DFT results

AlB2-type titanium diboride (#191) | r²SCAN | volume: 8.5 Å^3/atom [measured: volume 8.59 Å³/atom (diffraction)]
SnC6P2H18Cl4 (P21/c), (10-2) surface | r²SCAN+rVV10 | surface formation energy: 0.13 J/m²
CuPtPSe2 (#36) | r²SCAN+rVV10 | crystal density: 8.11 g cm⁻³ | decomposition energy (negative if stable): 15 meV per atom | E_coh: 4.26 eV per atom
M'-yttrium tantalate | r²SCAN+rVV10 | volume: 12.2 Å^3/atom [measured: volume 12.25 Å³/atom (diffraction)]
ordered Hf0.75Zr0.25N (#194), (10-10) face | r²SCAN | work function: 2.78 eV
cesium neodymium mercury telluride CsNdHgTe3 (#63) | r²SCAN+rVV10 | formation energy per atom: -1.21 eV per atom
Ba7Pb(O2)8 (#107), (110) face | r²SCAN | surface formation energy: 0.47 J/m²
scandium manganese germanide ScMnGe2 (#55) | r²SCAN | crystal density: 6.10 g cm⁻³ | decomposition energy (negative if stable): -25 meV per atom | E_coh: 4.31 eV per atom | D(E_F): 0.37 per eV per atom
Mg11Cd4ZnTe16 (I-42m), (110) surface | r²SCAN | surface formation energy: 0.34 J/m²
bismuth indium telluride BiIn3Te4 (#139) | HSE | calculated electronic band gap: 0.00 eV
hafnium tin oxide HfSnO4 (#65) | derived from HSE06, and from the study of self-trapping (r²SCAN+rVV10, with the carrier's self-interaction removed), with any spin-orbit correction | calculated separation of the self-trapped hole level from the CBM (any SOC correction included in the gap): 2.82 eV
chromium titanium selenide CrTi3Se8 (#166) | r²SCAN+rVV10 | crystal density: 5.15 g cm⁻³ | decomposition energy (negative if stable): 20 meV per atom | E_coh: 4.47 eV per atom | D(E_F): 0.31 per eV per atom